{"compound": "SnSSe", "space_group": "No. 186", "system": "two-dimensional structure, 1-layer slab", "method": "rev-vdW-DF2", "theoretical bandgap [eV]": 0.86, "lab value": "SnSSe (alloy, P-3m1): band gap 1.59 eV (nanostructure, diffuse reflectance)"}
{"compound": "AuAg4In", "space_group": "No. 65", "system": "(1 0 0) face, 8.2 Å thick film", "method": "BEEF-vdW", "remark": "doubtful", "electronic density of states near the Fermi level (within about 0.2 eV) [states/eV per atom]": 0.312}
{"compound": "SrAg2Te2", "space_group": "No. 139", "method": "PET-OMAD-S (machine-learned potential)", "C44 [GPa]": 14.04, "VRH Poisson's ratio": 0.329, "aggregate compressional wave velocity VP [km s⁻¹]": 3.279, "vt (polycrystal) [km s⁻¹]": 1.655, "Debye temperature from elastic constants [K]": 185.1}
{"compound": "SrCaInN", "space_group": "No. 63", "system": "(0 0 1) face, 4.9 Å thick film", "method": "BEEF-vdW", "remark": "doubtful: it includes the strain energy of another functional's geometry", "surface energy γ [J/m^2]": 0.53}
{"compound": "CuCN2", "space_group": "Cmcm", "system": "(100) surface, 5.9 Å film", "method": "r²SCAN", "average nearest-neighbour interatomic distance [Å]": 1.418, "separation of the film's two opposite outermost atomic planes [Å]": 4.566, "shortest interatomic distance [Å]": 1.225}
{"compound": "CaCu2Al3", "space_group": "P6/mmm", "method": "HSE", "remark": "doubtful", "electronic density of states near the Fermi level (within about 0.4 eV) [states/eV per atom]": 0.209}
{"compound": "Sc5Ag4Al", "space_group": "No. 123", "method": "HSE12", "theoretical bandgap [eV]": 0.00}
{"compound": "In3Ga5Se6S2", "space_group": "No. 156", "system": "neutral vacancy on the In sublattice (V_In) (site 1 of 3), 48-atom supercell, referenced to the pure elements", "method": "optB88-vdW", "remark": "doubtful: it includes the strain energy of another functional's geometry", "formation energy [eV]": 1.84}
{"compound": "lutetium pyrosilicate", "space_group": "No. 14", "method": "SevenNet-l3i5 (machine-learned potential)", "Hill shear modulus [GPa]": 69.30, "Hill Young's modulus EH [GPa]": 179.1, "VRH Poisson's ratio": 0.292, "aggregate compressional wave velocity VP [km s⁻¹]": 6.160, "vt (polycrystal) [km s⁻¹]": 3.338, "Debye temperature from elastic constants [K]": 476.9, "lab value": "Lu2Si2O7 (beta (type C), C2/m): Young's modulus 198 GPa (ceramic, 300 K, nanoindentation)"}
{"compound": "Zr2AuAg", "space_group": "No. 99", "system": "(1 1 0) face, 9.8 Å thick film", "method": "GGA-PBEsol", "work function [eV]": 4.20}
{"compound": "LaAgCdP2", "space_group": "No. 156", "system": "neutral vacancy on the P sublattice (V_P) (next to 3 Ag, 1 Cd and 3 La), cell size N_atoms = 45", "method": "HSE", "theoretical max. energy gap near EF [eV]": 1.212, "theoretical E_gap (HOMO-LUMO) [eV]": 0.000}
{"compound": "Sr3GaO", "space_group": "No. 221", "system": "neutral interstitial N (N_i), cell size N_atoms = 40", "method": "r²SCAN", "electronic density of states near the Fermi level (within about 0.4 eV) [states/eV per atom]": 0.605}
{"compound": "Ti3NbS8", "space_group": "No. 164", "method": "HSE06+D3(BJ)", "remark": "doubtful: it includes the strain energy of another functional's geometry", "ΔE_mix vs. P-3m1 TiS2 and P-3m1 NbS2 [meV/atom]": 8.405}
{"compound": "magnesium indium selenide", "space_group": "No. 111", "system": "neutral interstitial O (O_i), 28-atom supercell, referenced to the pure elements", "method": "r²SCAN", "formation energy [eV]": -0.56}
{"compound": "Y2ZnGeN4", "space_group": "Pm", "system": "As substituting for N (next to 2 Ge), 1 in 16", "method": "r²SCAN", "theoretical max. energy gap near EF [eV]": 1.263, "theoretical E_gap (HOMO-LUMO) [eV]": 1.263}
{"compound": "AgCd2InS4", "space_group": "No. 8", "system": "Br substitutional on S (Br_S) (next to 1 Ag, 1 Cd and 2 In), 1/16 substitution", "method": "GGA-PBEsol", "substitution energy [eV]": 0.69}
{"compound": "Sr2HgAsSb", "space_group": "No. 36", "method": "GGA-PBEsol", "incompressibility [GPa]": 40}
{"compound": "CaCo2SiP", "space_group": "No. 107", "system": "Rh substitutional on Co (Rh_Co), 1/10 substitution", "method": "r²SCAN", "electronic density of states near the Fermi level (within about 0.4 eV) [states/eV per atom]": 0.551}
{"compound": "Ti2NbSi6", "space_group": "C222", "system": "Bi substituting for Si (14-fold site), 1 in 24", "method": "rMS-RPBEl", "remark": "doubtful: it includes the strain energy of another functional's geometry", "substitution energy [eV]": 2.06}
{"compound": "Ba8Bi5Te", "space_group": "No. 82", "system": "Mn substitutional on Bi (Mn_Bi) (site 2 of 2), 1/10 substitution", "method": "r²SCAN", "lattice parameter a [Å]": 10.67, "lattice parameter c [Å]": 10.71, "⟨d⟩ from the doped site to its 8 NNs [Å]": 3.871, "change in average atomic volume [%]": 0.777}
{"compound": "Hf3Ge", "space_group": "No. 1", "system": "neutral interstitial Hf (Hf_i), cell size N_atoms = 32", "method": "GGA-PBEsol", "electronic density of states near the Fermi level (within about 0.4 eV) [states/eV per atom]": 0.780}
{"compound": "CsGeSbBr6", "space_group": "No. 149", "system": "(11-20) face, 7.2 Å thick film", "method": "GGA-PBEsol", "average nearest-neighbour interatomic distance [Å]": 2.702, "separation of the film's two opposite outermost atomic planes [Å]": 6.217, "shortest interatomic distance [Å]": 2.436}
{"compound": "Na2Cu2CrTe4", "space_group": "C2/m", "system": "(010) surface, 5.9 Å film", "method": "LDA", "remark": "doubtful: it includes the strain energy of another functional's geometry", "surface energy γ [J/m^2]": 0.63}
{"compound": "Hf3Zr7Ga3Sb3", "space_group": "No. 189", "system": "neutral Ga on the Hf site (Ga_Hf), cell size N_atoms = 32", "method": "r²SCAN", "average outward movement of the atoms coordinating the defect site [Å]": -0.041, "largest host-atom relaxation distance [Å]": 0.153}